First-principles data

formula, space group, observed, functional, Slack-model lattice thermal conductivity κL at room temperature [W m-1 K-1]
GeNi4O8Ti, F-43m, -, Slack's formula on r2SCAN+U's elastic constants, 7.0
AgIn3P2Te2, P-4m2, -, Slack's formula on r2SCAN's elastic constants, 1.8
LiGaO2, Pna21, "thermal conductivity 17 W/(m K) (single crystal, 295 K, 3-omega)", Slack's formula on r2SCAN's elastic constants, 5.29
zinc blende BeS, F-43m, -, Slack's formula on r2SCAN's elastic constants, 76.4
EuO4Y2, Fd-3m, -, Slack's formula on r2SCAN's elastic constants, 3.3
orthorhombic K3S4Sb, -, -, Slack's formula on r2SCAN+rVV10's elastic constants, 0.1
B2CrO6Y, R-3, -, Slack's formula on r2SCAN+U's elastic constants, 10.16
GeK2Se3, P-1, -, Slack's formula on r2SCAN's elastic constants, 0.52
defect chalcopyrite Ga2Se4Zn, I-4, -, Slack's formula on r2SCAN's elastic constants, 5.31
B1 CaTe, -, -, Slack's formula on r2SCAN+rVV10's elastic constants, 15.7
La2MgSnO6, P21/c, -, Slack's formula on r2SCAN's elastic constants, 7.32
P4Ru, C222_1, -, Slack's formula on r2SCAN's elastic constants, 42.2